PBEsol gives tetragonal Cd₂ScGe (P4/mmm) a volume of 19.3 Å³ per atom.
optB86b-vdW gives hexagonal NbIrCo (P6₃/mmc) (at 4 GPa) a volume of 13.8 Å³ per atom.
CHGNet 0.3.0+D3(BJ) (machine-learned potential) gives tetragonal NaLiSrSiO₄ (I-4) (-2% (001) biaxial strain) a volume of 11.8 Å³ per atom.
B3LYP+SOC gives orthorhombic Ba₂Lu₂O₅ (Ima2) a volume of 18.4 Å³ per atom.
TM gives D022 VAl₃ a volume of 14.3 Å³ per atom.
r2SCAN predicts that tetragonal Ga₄Sn₂TeS (I-4) has a volume of 27.4 Å³ per atom.
HSE06 gives tetragonal As₂O₂Se (I4/mmm) a volume of 14.0 Å³ per atom.
mBEEF gives tetragonal Li₂MgGeTe₄ (I-4) a volume of 31.4 Å³ per atom.
r2SCAN predicts that trigonal Sn₂Ge₅Si (P3m1) has a volume of 25.4 Å³ per atom.
PBEsol gives orthorhombic Co₂CuAl₃ (Cmmm) a volume of 11.8 Å³ per atom.
PBEsol predicts that Co2B (I4/mcm) (-0.8% biaxial strain in the (001) plane) has a volume of 8.3 Å³ per atom. Experiment gives unstrained Co2B (I4/mcm) a volume of 8.85 Å³/atom (diffraction).
LDA predicts that orthorhombic TiAlSi (Cmcm) has a volume of 14.3 Å³ per atom.